Within r2SCAN+rVV10, monoclinic RbSb in #12 is found to have a net magnetic moment μ of 0.11 μB per atom.
In the lab, LaPtSn (Pnma) shows a volume of 23.63 Å³/atom (diffraction). Within DFT-PBE, hexagonal LaPtSn in #194 is found to have an average volume per atom of 25.0 Å3/atom.
Ho4CoNi3 in Pm was studied in DFT-r2SCAN (remark: 4f moments left out), where its largest site-resolved magnetic moment equals 1.29 Bohr magnetons, its magnetisation μ_0M equals 0.00 T, its magnitude of the spin polarization at the Fermi level equals 0.0 % and its energy change from FM to the most stable non-FM ordering equals -12 meV per magnetic atom.
Sr3Ge2As4 in C2/c was studied in r2SCAN+rVV10, where its first-step gravimetric O2 capacity equals 10.2 %.
Within r2SCAN+U, cubic KNiMoF6 in #216 is found to have a ΔE_f of -2.70 eV per atom.
Within DFT-r2SCAN, orthorhombic LaTaN3 in #55 is found to have an energy above the convex hull of competing phases of 77 meV/atom.
Within DFT-HSE06, monoclinic NaLuW2O8 (NaLuW) in #15 is found to have a calculated direct gap E_g^dir of 6.20 eV and a density of 5.24 g/cm3.
Within DFT-PBE, orthorhombic NiPdPt in #44 is found to have a largest site-resolved magnetic moment of 0.88 Bohr magnetons, a magnetisation μ_0M of 0.42 T, a magnitude of the spin polarization at the Fermi level of 69 % and an energy change from FM to the most stable non-FM ordering of 45 meV per magnetic atom.
Within r2SCAN+U, monoclinic Co3Mn7O16 in #6 (remark: the magnetic order is undecided) is found to have a magnetisation μ_0M of 0.00 T and an energy change from FM to the most stable non-FM ordering of -32 meV per magnetic atom.
Within DFT-r2SCAN, TlSe-type KInS2 is found to have a net magnetic moment μ of 0.00 μB per atom.
BaCo2V2O8 in R-3 was studied in r2SCAN+U, where its net magnetic moment μ equals 0.00 μB per atom.
Within HSE06+D3, monoclinic K2PbO2 (potassium plumbite) in #8 is found to have a calculated direct gap E_g^dir of 3.48 eV and an energy above the convex hull of competing phases of 60 meV/atom.
As measured, AgScSe2 (orthorhombic, AgErSe2 type, P212121) has a density of 5.33 g/cm³ (X-ray density). Within DFT-r2SCAN, rhombohedral AgScSe2 in #166 is found to have a density of 4.89 g/cm3, an energy above the convex hull of competing phases of 57 meV/atom and a cohesive energy of the solid of 4.21 eV per atom.
As measured, PdSeS (PdS2 type) has a band gap of 0.65 eV. Within r2SCAN+rVV10, orthorhombic PdSeS in #19 is found to have a calculated E_g of 0.12 eV.
tetragonal MnCoGe in #129 was studied in DFT-r2SCAN, where its calculated E_g equals 0.00 eV.
Zn3Te2I2 in Fmm2 was studied in DFT-HSE06, where its calculated direct gap E_g^dir equals 2.59 eV.